[HISS] Cs₂GeCl₅Br [I4mm, no. 107], (100) slab, d_slab = 11.0 Å: calculated bandgap energy = 3.9 eV
[DFT-PBEsol] Fe2Pd3Au [P4/mmm], (110) surface, 7.7 Å film: surface formation energy = 1.9 J/m2
[DFT-r2SCAN] Fe₂AlB₂ MAB phase: mean density of states in a window of roughly ±0.4 eV centred on EF = 0.195 states/eV per atom, spin polarization near EF = 25.57 %, largest atomic spin magnetic moment = 1.602 μ_B [lab value: ordered moment = 1.4 μB (orthorhombic AlFe2B2 type, for Fe, neutron powder diffraction)]
[DFT-HSE06] MgPb₂Sn₂Se₅ [Imm2, no. 44], (010) slab, d_slab = 12.0 Å: avg. NN distance rNN = 2.746 angstrom, height difference between the highest and lowest nuclei in the film = 9.900 angstrom, shortest interatomic distance = 2.667 angstrom